Calculated properties

NiP2O6 (nickel metaphosphate) [P-31m] | PBEsol (remark: not the ground state) | E_form: -1.81 eV atom⁻¹
1T-platinum ditelluride, external pressure of 3 GPa | r²SCAN+rVV10 (remark: doubtful) | average vF: 5.889 10⁵ m/s
CSi9 [I-4m2] | GFN1-xTB (tight binding) | Voigt–Reuss–Hill shear modulus: 52.25 GPa | VRH Young's modulus: 134.1 GPa | stiffness matrix element C11: 185.6 GPa | stiffness matrix element C12: 51.97 GPa | stiffness matrix element C13: 76.27 GPa | stiffness matrix element C33: 148.1 GPa
In2AlAs2Sb [Imm2], [001] axis strained by +2%, remaining dimensions unchanged | CHGNet 0.3.0 (machine-learned potential) | lowest zone-centre optic mode frequency (negative when imaginary): 11.39 cm-1
Sb2GaAlN4 [P3m1] | PBEsol | near-Fermi-level density of states (DOS, window half-width ≈ 0.4 eV): 0.228 states/eV per atom
MgHgO2 [P3m1] | r2SCAN | E_form: -1.52 eV atom⁻¹
YInN2 [P4/nmm] | PET-MAD-S 1.6 (machine-learned potential) | Voigt–Reuss–Hill shear modulus: 105.1 GPa | VRH Young's modulus: 256.9 GPa | stiffness matrix element C11: 287.3 GPa | stiffness matrix element C12: 55.98 GPa | stiffness matrix element C13: 103.2 GPa | stiffness matrix element C33: 297.5 GPa
AgCoO2 [R-3m], on the lattice of NaCoO2 | r2SCAN | Voigt–Reuss–Hill shear modulus: 57.60 GPa | VRH Young's modulus: 162.6 GPa | stiffness matrix element C11: 433.6 GPa | stiffness matrix element C12: 202.2 GPa | stiffness matrix element C13: 269.9 GPa
Cu3Ni3In2Sb2 [Pmm2] | PET-OMat-S (machine-learned potential) | lowest zone-centre optic mode frequency (negative when imaginary): 30.77 cm-1
Ge2NI [Pmn2_1] | PBE (remark: doubtful: it includes the strain energy of another functional's geometry) | E_form: 0.07 eV atom⁻¹
AgGa2As2 [Cmmm] | PET-OMat-S (machine-learned potential) (remark: without LO-TO splitting) | highest phonon wavenumber at q = 0 (without LO–TO splitting): 148 cm-1
Ta3C2 [R3m], on the lattice of Zr3C2 | PBE | near-Fermi-level density of states (DOS, window half-width ≈ 0.2 eV): 0.504 states/eV per atom
Y6ScGaN8 [C2/m], [010] axis strained uniaxially by +3% | r²SCAN+rVV10 | calculated band-gap energy: 0.68 eV
NbN (niobium nitride) [Fm-3m] | r2SCAN | atomic volume: 10.7 Å^3/atom; vs experiment: volume = 10.52 Å³/atom (diffraction)
B3 zinc oxide | PBE | mass density: 5.484 g cm⁻³ | mean nearest-neighbour distance: 2.000 Å | a-axis lattice constant: 4.619 Å | average of the 4 shortest interatomic distances from the O site: 2.000 Å; vs experiment: a = 4.463 Å (zinc blende); ZnO (zincite, P63mc): density = 5.6 g/cm³
HfZrCN [P3m1], in the unit cell of HfMoCN | PBE | in-plane ρ0 × λ (⊥ c): 15.94 10⁻¹⁶ Ω m² | ρλ figure of merit for c-axis transport: 7.518 10⁻¹⁶ Ω m²
CaBaHf2O6 [Amm2], on the lattice of CaPbHf2O6 | HSE06@PBE | calculated band-gap energy: 5.51 eV
RuAl2B6 [R-3m], R-3m ordered phase, 58% dissimilar pairs | PBE | near-Fermi-level density of states (DOS, window half-width ≈ 0.4 eV): 0.317 states/eV per atom | E − E(R-3m order, 67% unlike pairs): 16.39 meV atom⁻¹
Ba2LaRuO6 [R-3] | MACE-MPA-0 (machine-learned potential) | ΔE (vs. P-1 phase): -0.03 meV atom⁻¹
FePtNi6 [Pmm2], -1.5% biaxial strain in the (001) plane | MACE-MPA-0 (machine-learned potential) | total energy per atom referenced to zero strain: 5.910 meV atom⁻¹ | average in-plane stress (σxx + σyy)/2 (tensile > 0): -5.505 GPa
InB3N4 [C2/m] | rev-vdW-DF2 | near-Fermi-level density of states (DOS, window half-width ≈ 0.4 eV): 0.140 states/eV per atom
MgCdS2 [R-3m], [11-20] axis strained uniaxially by -0.8% | PBE+D4 | hole effective mass (harmonic mean over directions): 0.725 m_e | total energy per atom referenced to zero strain: 0.426 meV atom⁻¹ | σ (uniaxial, tension positive): -0.917 GPa
cubic CsPbCl3 [Pm-3m] | PBEsol | νH: 0.324 | polycrystalline longitudinal elastic wave velocity vl: 3.036 km s⁻¹ | isotropic aggregate VS: 1.548 km s⁻¹ | Debye temperature from elastic wave velocities: 157.1 K; vs experiment: Poisson's ratio = 0.373 (cubic perovskite, single crystal, 323 K, isotropic Hill average from single-crystal elastic constants, ultrasonic pulse), longitudinal speed of sound = 2.594 km/s (cubic perovskite, 323 K, isotropic Hill average from single-crystal constants, pulse ultrasonic elastic constants), transverse speed of sound = 1.166 km/s (cubic perovskite, 323 K, isotropic Hill average from single-crystal constants, pulse ultrasonic elastic constants), Debye temperature = 119 K (cubic perovskite, single crystal, 323 K, from elastic constants, isotropic Hill average from single-crystal elastic constants, ultrasonic pulse)
CoNiCu4 [R-3m] | WC | net magnetic moment μ: 0.27 μB/atom